Simulation summary

Formula; Space group; Method; Result; experiment
KP₇; P2₁/m; r2SCAN+rVV10; "ρ 2.04 g/cc; formation energy with respect to competing phases 35 meV atom⁻¹; E_coh 3.42 eV/atom"; -
K₂TiO₃; Pna2₁; r2SCAN+rVV10; static dielectric constant κ 6.5; -
CaY₄Ge₃; P3̄1m; r2SCAN, from the Fermi surface; average plasma frequency 0.60 eV; -
Ba₂ZnMoO₆; P3̄m1; a calculation of effective masses (r2SCAN on HSE06's structure, without spin-orbit coupling); "lowest hole effective mass in any crystal direction 5.33 mₑ; hole effective mass in the heaviest direction 8.00 mₑ; vertical energy spacing from the valence band edge to the next band below 0.28 eV; minimum energy separation to the next conduction band for states near the CBM 0.29 eV; minimum VB1–VB2 splitting over states near the VBM 0.00 eV"; -
BaHf₂SnO₆; R3m; r2SCAN+rVV10; net magnetization 0.00 μ_B/atom; -
LiCa₂Ta₃O₁₀; I4̄m2; HSE06; V/N 13.1 A^3/atom; -
CaSnSe₂; R3̄m; HSE06; theoretical electronic band gap 1.45 eV; -
RhAs; P6₃/mmc; a learned potential, on a structure that the potential relaxed and DFT didn't; "volume of the MLFF-optimized structure without DFT optimization 15.84 A^3/atom; ΔEf with both energy and relaxation from an ML potential instead of DFT -0.447 eV/atom; MLIP energy above competing phases (MLIP-relaxed structure, no DFT relaxation) 94 meV atom⁻¹"; RhAs (Pnma): volume = 15.09 Å³/atom (diffraction)
cinnabar-type HgSe; -; optB86b-vdW; "ρ 8.79 g/cc; formation energy with respect to competing phases -119 meV atom⁻¹"; HgSe (tiemannite, F-43m): density = 8.266 g/cm³
HgSbO₃; P3̄1m; r2SCAN; "hole effective mass in the heaviest direction 1.67 mₑ; vertical energy spacing from the valence band edge to the next band below 1.21 eV; minimum energy separation to the next conduction band for states near the CBM 3.84 eV; minimum VB1–VB2 splitting over states near the VBM 1.07 eV"; -
SrZnAsP; Imm2; r2SCAN; net magnetization 0.00 μ_B/atom; -
BAsS₄; I4̄; r2SCAN; formation energy from the elements -0.20 eV/atom; -
CeCdN2; R-3m; r2SCAN; V/N 18.3 A^3/atom; -
Si₂O₃I₂; P321; HSE06; theoretical minimum direct energy gap 5.15 eV; -
scheelite-type AgIO₄; -; r2SCAN+D4; V/N 14.0 A^3/atom; volume = 14.51 Å³/atom (diffraction)
Cs₂PbSnBr₆; Fm3̄m; r2SCAN+rVV10; "ρ 4.49 g/cc; formation energy with respect to competing phases 22 meV atom⁻¹; E_coh 3.10 eV/atom"; -
Sr2LaBiO6; P21/c; r2SCAN; formation energy from the elements -2.59 eV/atom; -
cristobalite-like BPO₄; -; r2SCAN+rVV10; formation energy from the elements -2.52 eV/atom; -
KBiS₂; R3̄m; G0W0 from r2SCAN (with r2SCAN's spin-orbit coupling added); "theoretical min. direct gap (G0W0, incl. SOC) 2.06 eV; theoretical ΔEg (direct minus fundamental, SOC-corrected G0W0) 0.34 eV"; -
tetragonal PbSnF₄; P4/nmm; HSE06; formation energy from the elements -2.32 eV/atom; -
NaAgRe₂O₈; I4̄; an optimally tuned hybrid with spin-orbit coupling; theoretical electronic band gap 5.26 eV; -
DyAuIn; P-62m; r2SCAN; "ρ 11.58 g/cc; formation energy with respect to competing phases -58 meV atom⁻¹; D(EF) 0.37 per eV per atom"; -
BaS2; C2/c; the Bethe-Salpeter equation (on r2SCAN's bands); "S1 exciton binding energy (BSE) 0.500 eV; first bright exciton energy above S1 0.000 meV; energy spacing from the lowest singlet exciton (S1) to the first nondark one 0.000 meV; total oscillator strength per unit volume of the lowest-energy bright exciton 0.16 per nm³; lowest bright exciton oscillator strength for optimally polarised light 0.5 per nm³; E(S1) − E(T1) 479.5 meV"; -
NaLiZrF₆; P3̄1m; HSE06; theoretical electronic band gap 9.17 eV; -
TaNbCCl₂; R3m; r2SCAN+rVV10; formation energy from the elements -1.11 eV/atom; -
Cs4Br9Cl3; Pm; HSE06; theoretical electronic band gap 3.40 eV; -
SrSn₂; R3̄m; PBEsol with the coupling to phonons; electronic heat capacity coefficient γel 1.45 mJ/(mol K²); -
WFeP₂; P6₃/mmc; r2SCAN; "maximum magnetic moment on an individual atom 1.79 Bohr magnetons; saturation magnetic polarisation Js 0.00 T; spin polarization ratio at the Fermi energy (absolute value) 0.0 %; min(E_non-FM) − EFM -13 meV per magnetic atom"; -
ThIr₃B₂; P6/mmm; r2SCAN; "ρ 16.49 g/cc; formation energy with respect to competing phases 15 meV atom⁻¹; E_coh 7.36 eV/atom; D(EF) 0.30 per eV per atom"; -
BaCdAs2O7; P-1; r2SCAN; net magnetization 0.00 μ_B/atom; -
BaNiPbSn₃; Cmcm; r2SCAN; "ρ 8.03 g/cc; E_coh 3.57 eV/atom; D(EF) 0.508 per eV per atom"; -
K₂AgCl₃; Imm2; r2SCAN+rVV10; V/N 26.6 A^3/atom; -